When Al1 Si2 Y2 [P4/mbm, tetragonal] is calculated with DFT (r2SCAN), the heat of formation is -0.77 eV atom⁻¹.
When Ac1 Cu1 Sb2 [I4/mmm, tetragonal] is calculated with r2SCAN+rVV10, the heat of formation is -0.80 eV atom⁻¹.
We ran r2SCAN+rVV10 on Na1 Se2 Si1 [P$\bar{1}$, triclinic] and found that its heat of formation is -0.86 eV atom⁻¹.
We ran DFT (r2SCAN) on Cu4 Li3 O8 [P$\bar{1}$, triclinic] and found that its heat of formation is -1.03 eV atom⁻¹.
In experiments on MgV2O6 (C2/m), the formation enthalpy is -526.19 kcal/mol (298 K). We ran DFT (r2SCAN) on MgV2O6 [C2/m] and found that its heat of formation is -2.66 eV atom⁻¹.
We ran DFT (r2SCAN) on Ge2 Sn1 [Pmma, orthorhombic] and found that its heat of formation is 0.07 eV atom⁻¹.
When Ca2SnAsS6O24 [R3] is calculated with r2SCANh, the heat of formation is -1.70 eV atom⁻¹.
When Hf2Co3Ni [R-3m] is calculated with DFT (r2SCAN), the heat of formation is -0.32 eV atom⁻¹.
When Al3 Lu1 Te6 [P$\bar{3}$1c, trigonal] is calculated with r2SCAN+rVV10, the heat of formation is -0.76 eV atom⁻¹.
When KHf2BTe2 [P-3m1] is calculated with DFT (r2SCAN), the heat of formation is -0.88 eV atom⁻¹.
Experiment gives Mg4Nb2O9 (P-3c1) a formation enthalpy of -4424 kJ/mol (powder, DSC heat of reaction of MgO with Nb2O5). We ran DFT (r2SCAN) on corundum-type Mg$_4$Nb$_2$O$_9$ and found that its heat of formation is -3.00 eV atom⁻¹.
We ran DFT (r2SCAN) on LaPdSn [Pnma] and found that its heat of formation is -0.97 eV atom⁻¹.
We ran hybrid DFT (HSE06) on Zn3MoS4 [P-42m] and found that its heat of formation is -0.58 eV atom⁻¹.
When N1 P1 Sc2 [P6$_3$/mmc, hexagonal] is calculated with DFT (r2SCAN), the heat of formation is -1.71 eV atom⁻¹.
We ran r2SCAN+rVV10 on Ga1 Li1 Mg1 O3 [Cmc2$_1$, orthorhombic] and found that its heat of formation is -2.44 eV atom⁻¹.
We ran r2SCAN+rVV10 on Br9 Ca1 Cs3 Sn2 [Pnma, orthorhombic] and found that its heat of formation is -1.66 eV atom⁻¹.
When F6 N1 O2 Sb1 [Cmmm, orthorhombic] is calculated with r2SCAN+rVV10, the heat of formation is -1.80 eV atom⁻¹.
We ran DFT (r2SCAN) on Li2 Mg2 Te3 [Cmcm, orthorhombic] and found that its heat of formation is -1.04 eV atom⁻¹.
When O8 Sn1 Zr3 [Cmm2, orthorhombic] is calculated with DFT (r2SCAN), the heat of formation is -3.22 eV atom⁻¹.
When full-Heusler Pd$_2$HfSn is calculated with DFT (r2SCAN), the heat of formation is -0.71 eV atom⁻¹.
When O2 Ta2 W3 Zr2 [I4/mmm, tetragonal] is calculated with r2SCAN+rVV10, the heat of formation is -1.21 eV atom⁻¹.
We ran r2SCAN+rVV10 on YB3O6 [P-1] and found that its heat of formation is -2.98 eV atom⁻¹.
We ran DFT (r2SCAN) on Ba2 Mo1 O6 Ta1 [Fm$\bar{3}$m, cubic] and found that its heat of formation is -2.99 eV atom⁻¹.
When LaPa3N4 [Cmmm] is calculated with DFT (r2SCAN), the heat of formation is -1.72 eV atom⁻¹.
When Sb4 Sn3 [R$\bar{3}$m, rhombohedral] is calculated with r2SCAN+rVV10, the heat of formation is 0.01 eV atom⁻¹.
We ran DFT (LDA) on La1 Pd6 Sn1 [Fm$\bar{3}$m, cubic] and found that its heat of formation is -0.65 eV atom⁻¹.
We ran DFT (r2SCAN) on Li2 O22 W7 Y4 [P3, trigonal] and found that its heat of formation is -2.67 eV atom⁻¹.
As measured, NiO (Fm-3m) has a formation enthalpy of -240 kJ/mol (rock salt). When cubic NiO is calculated with DFT (r2SCAN), the heat of formation is -1.17 eV atom⁻¹.
When YAl2N3 [Cmc21] is calculated with r2SCANh, the heat of formation is -1.66 eV atom⁻¹.
We ran r2SCAN+rVV10 on LiHg$_{22}$Cd$_8$CmS$_{32}$ [P$\bar{4}$2m, tetragonal] and found that its heat of formation is -0.44 eV atom⁻¹.
As measured, Fe3 H2 O12 Si4 (Fe-talc) has a formation enthalpy of -4799 kJ/mol (298 K). We ran r2SCAN+U+rVV10 on Fe3 H2 O12 Si4 [P1, triclinic] and found that its heat of formation is -2.37 eV atom⁻¹.
When Br1 C2 Sc2 Ta1 [P$\bar{6}$m2, hexagonal] is calculated with DFT (r2SCAN), the heat of formation is -1.06 eV atom⁻¹.